DFT results

* Pb2SnNbO6 [#123]: DFT-r2SCAN (remark: doubtful: it includes the strain energy of another functional's geometry) formation energy -1.8 eV per atom
* PtCo2Si3 [#123]: DFT-r2SCAN (remark: doubtful: it includes the strain energy of another functional's geometry) formation energy -0.2 eV per atom
* ordered Mg0.5Zn0.5Se [#156], P3m1 chemical order, 25% hetero-pairs: PBE+D3 (remark: doubtful: it includes the strain energy of another functional's geometry) formation energy -0.9 eV per atom
* Mg3ZnSn2O8 [#166]: DFT-PBEsol formation energy -2.1 eV per atom
* AgCu3Co2Bi2 [R3m]: DFT-PBEsol formation energy 0.3 eV per atom
* MoReSe4 [#187]: DFT-r2SCAN (remark: doubtful: it includes the strain energy of another functional's geometry) formation energy -0.4 eV per atom
* CdSnTe2 [#99]: rVV10 formation energy -0.1 eV per atom
* ordered Zr0.5Ti0.5S2 [#4]: DFT-PBE formation energy -1.3 eV per atom
* In3B5N8 [#156]: PBE+D3(BJ) formation energy 0.2 eV per atom
* ordered In0.25Ga0.75N [#115]: PET-OMat-S+D3(BJ) (machine-learned potential) formation energy -0.4 eV per atom
* germanium nitride [#220]: DFT (LDA) formation energy -0.4 eV per atom; vs measured: Ge3N4 (phase not stated): formation enthalpy -15.1 kcal/mol (298 K)
* Ag6O2ClBr [#123]: DFT-PBE formation energy -0.1 eV per atom
* ordered W0.5Mo0.5N [#156], P3m1 chemical order, 6% hetero-pairs: PET-OMAD-S (machine-learned potential) formation energy -0.5 eV per atom
* NaAu2 [#227]: DFT-PBE formation energy -0.4 eV per atom
* WReS2Se2 [#156]: DFT (LDA) (remark: doubtful: it includes the strain energy of another functional's geometry) formation energy -0.6 eV per atom
* GePtS2Se2 [#156]: DFT-r2SCAN (remark: doubtful: it includes the strain energy of another functional's geometry) formation energy -0.3 eV per atom
* Pd2InAs [#31]: DFT-PBE (remark: doubtful: it includes the strain energy of another functional's geometry) formation energy -0.3 eV per atom
* YGa3 [#221]: DFT-r2SCAN formation energy -0.5 eV per atom
* LaFeO2S [#123]: WC (remark: doubtful: it includes the strain energy of another functional's geometry) formation energy -1.9 eV per atom
* FePtNi2 [#156]: MACE-MPA-0 (machine-learned potential) formation energy 0.0 eV per atom
* InGaAlN3 [P3m1]: PW91 formation energy -0.7 eV per atom
* Ba2MnOF6 [#9]: PBE+U formation energy -3.4 eV per atom
* Pd3Fe [#225]: DFT-PBE formation energy 0.0 eV per atom; vs measured: Pd3Fe (Pm-3m): formation enthalpy -63.99 kJ/mol, or -0.1658 eV/atom (high-temperature direct synthesis calorimetry)
* NbNF [#65]: DFT-PBEsol formation energy -1.5 eV per atom